Zr5Si3N (space group P63/mcm) / a learned potential, Reuss's bound at 300 K, on a structure that the potential relaxed and DFT didn't / Reuss-averaged bulk modulus BR at 300 K (ML potential): 157.7 GPa
rock-salt ZrN (space group Fm-3m) / a learned potential, Reuss's bound at 300 K, on a structure that the potential relaxed and DFT didn't / Reuss-averaged bulk modulus BR at 300 K (ML potential): 265.1 GPa [observed: bulk modulus = 216 GPa (single crystal, from measured single-crystal elastic constants)]
hafnium carbide Hf6C5 (space group C2/m) / a learned potential, Reuss's bound at 300 K, on a structure that the potential relaxed and DFT didn't / Reuss-averaged bulk modulus BR at 300 K (ML potential): 207.1 GPa